r2SCAN+rVV10 predicts that Na4O4H2 (I4/mmm) has a formation energy of -1.29 eV/atom.
r2SCAN+rVV10 gives ordered Na0.2Li0.8I (P3m1) a formation energy of -1.36 eV/atom.
As measured, CaC2 (C11, I4/mmm) has a formation enthalpy of -59.8 kJ/mol (298 K). r2SCAN gives calcium dicarbide-II a formation energy of -0.13 eV/atom.
r2SCAN gives YMnIn (P-62m) a formation energy of -0.40 eV/atom.
Measurements on MgSO4 (Cmcm) find a formation enthalpy of -1284.9 kJ/mol (298 K). HSE06 predicts that anhydrous magnesium sulfate (I-42m) has a formation energy of -1.93 eV/atom.
r2SCAN predicts that Ba2CoF6 (Fm-3m) has a formation energy of -3.48 eV/atom.
r2SCAN+U+rVV10 gives RuMn2Br7 (C2/m) a formation energy of -0.89 eV/atom.
r2SCAN+rVV10 predicts that Au3Ba2Ra4As3 (I4/mmm) has a formation energy of -1.05 eV/atom.
r2SCAN predicts that CuMnTeO6 (C2) has a formation energy of -1.27 eV/atom.
r2SCAN gives RuMg2 (I4/mmm) a formation energy of 0.07 eV/atom.
r2SCAN+rVV10 gives BSe (R-3m) a formation energy of -0.23 eV/atom.
Measurements on Au2O3 (Fdd2) find a formation enthalpy of -13 kJ/mol, or -0.027 eV per atom (by differential scanning calorimetry). r2SCAN gives gold sesquioxide (Fdd2) a formation energy of -0.14 eV/atom.